DFT results

formula & symmetry & system & functional & remark & volume per atom [Å3/atom] & measured \\
\hline
CaLaIrZn & Amm2 & uniaxial strain ε = -2.25% along [001] & PET-OMat-S (machine-learned potential) & - & 24.6 & - \\
In3Ga4PAs6 & Cm & - & SevenNet-l3i5+D3(BJ) (machine-learned potential) & - & 24.8 & - \\
Fe$_{3}$N$_{2}$ & R$\bar{3}$c & 120° spin structure & DFT-PBEsol & - & 8.4 & - \\
Fe$_{7}$Ir & P4/mmm & - & DFT-PBEsol & - & 11.6 & - \\
C40 VSi2 & P6222 & +2% uniaxial strain along [0001] & PET-OMat-S (machine-learned potential) & - & 13.0 & unstrained VSi2 (P6422): volume = 12.82 Å³/atom (diffraction) \\
H$_{2}$V$_{2}$O$_{5}$ & C2/m & - & DFT-PBEsol & - & 9.1 & - \\
Ti$_{4}$VAl$_{3}$ & I4/mmm & - & DFT-HSE06 & - & 15.6 & - \\
FeB & Pnma & - & DFT-r2SCAN & doubtful & 8.2 & volume = 8.23 Å³/atom (300 K, diffraction) \\